Calculated properties

tetragonal Pt2CuAl (No. 123)
functional: EAM (force field)
remark: doubtful: it relaxed to a cell whose proportions differ from the given one's by over 8%
volume: 14.0 Å³/atom

trigonal GaAl2NP2 (No. 156)
functional: PET-MAD-S 1.6 (machine-learned potential)
volume: 16.9 Å³/atom

Ti2CSn MAX phase (No. 194), ε_[0001] = +2%, uniaxial
functional: r2SCAN meta-GGA
volume: 15.1 Å³/atom

YAlGe (I41md)
functional: DFT (PBEsol)
volume: 20.4 Å³/atom
observed: YAlGe (Cmcm): volume 20.31 Å³/atom (diffraction)

TiNiGe half-Heusler
functional: DFT-LDA
volume: 14.2 Å³/atom

tetragonal PdO (P42/mmc)
functional: PET-OMAD-S (machine-learned potential)
volume: 12.3 Å³/atom
observed: volume 12.23 Å³/atom (diffraction)

zincblende AlAs
functional: SCAN
volume: 22.8 Å³/atom
observed: volume 22.67 Å³/atom (diffraction)

trigonal AgAlS2 (No. 156), ε_[0001] = +1.5%, uniaxial
functional: MACE-MPA-0 (machine-learned potential)
volume: 19.0 Å³/atom
observed: unstrained AgAlS2 (P3m1): volume 18.14 Å³/atom (diffraction)

bcc K
functional: optB88-vdW
volume: 72.2 Å³/atom
observed: volume 72.23 Å³/atom (78 K, diffraction)

tetragonal TiTaAl2 (No. 123)
functional: PET-OMAD-S (machine-learned potential)
volume: 16.1 Å³/atom

Na3LiBr4 (Pm-3m)
functional: PBE+D3(BJ)
volume: 24.5 Å³/atom

trigonal PdTe2 (No. 164), external pressure of 1 GPa
functional: DFT (PBEsol)
volume: 23.6 Å³/atom
observed: PdTe2 (P-3m1) at ambient pressure: volume 23.90 Å³/atom (113 K, diffraction)

cubic InTe (No. 225), (111) in-plane biaxial strain of -3%
functional: DFT (PBEsol)
volume: 28.4 Å³/atom
observed: unstrained InTe (Fm-3m): volume 29.22 Å³/atom (diffraction)

NbTa2CN2 (P-6m2)
functional: DFT (PBEsol)
volume: 10.8 Å³/atom

antifluorite Na2Se
functional: PET-OMAD-S (machine-learned potential)
volume: 26.0 Å³/atom
observed: volume 26.31 Å³/atom (diffraction)

tetragonal Mg2SnSSe2 (No. 107)
functional: PET-OMat-S (machine-learned potential)
volume: 22.8 Å³/atom

tetragonal Hf2Ge (No. 140), (001) in-plane biaxial strain of -2.4%
functional: DFT (PBEsol)
volume: 18.2 Å³/atom

B1 SrSe, ε_[110] = -1.6%, uniaxial
functional: MACE-MPA-0 (machine-learned potential)
volume: 31.0 Å³/atom
observed: unstrained SrSe (Fm-3m): volume 30.23 Å³/atom (diffraction)

cubic Mg3PbS4 (No. 221)
functional: PET-OMAD-S (machine-learned potential)
volume: 20.0 Å³/atom

trigonal Nb2C (No. 164), external pressure of 12 GPa
functional: DFT-LDA
volume: 13.0 Å³/atom

rhombohedral KNbO3 (No. 160), (0001) in-plane biaxial strain of -1.5%
functional: DFT (PBE)
volume: 13.0 Å³/atom
observed: unstrained KNbO3 (P4mm): volume 12.98 Å³/atom (diffraction)

tetragonal ScCo2Si2 (No. 139)
functional: DFT (PBEsol)
volume: 13.3 Å³/atom

tetragonal SnZrSe4 (No. 82)
functional: PET-OMAD-S (machine-learned potential)
volume: 30.3 Å³/atom

ω-Ti
functional: DFT (PBE)
volume: 17.1 Å³/atom
observed: Ti (P63/mmc): volume 17.64 Å³/atom (diffraction)

cubic Ta (No. 229)
functional: WC
volume: 17.7 Å³/atom
observed: volume 18.06 Å³/atom (diffraction)

rocksalt YS
functional: r2SCAN meta-GGA
volume: 21.1 Å³/atom
observed: volume 20.65 Å³/atom (diffraction)

β-tin Si (I41/amd)
functional: r2SCAN meta-GGA
volume: 15.3 Å³/atom
observed: Si (Fd-3m): volume 20.02 Å³/atom (298 K, diffraction)

Zr4C3N (Pm-3m)
functional: DFT-LDA
volume: 12.3 Å³/atom

cubic Rb2S
functional: DFT (PBE)
volume: 40.0 Å³/atom
observed: volume 37.31 Å³/atom (diffraction)

monoclinic Cu3AlIn2O6 (No. 12)
functional: PET-OMAD-S (machine-learned potential)
volume: 12.3 Å³/atom

inverse perovskite Sr3NSb
functional: rev-vdW-DF2
volume: 28.2 Å³/atom

fcc Cu, (001) in-plane biaxial strain of -1.6%
functional: GFN1-xTB (tight binding)
volume: 13.8 Å³/atom
observed: unstrained Cu (Fm-3m): volume 11.81 Å³/atom (diffraction)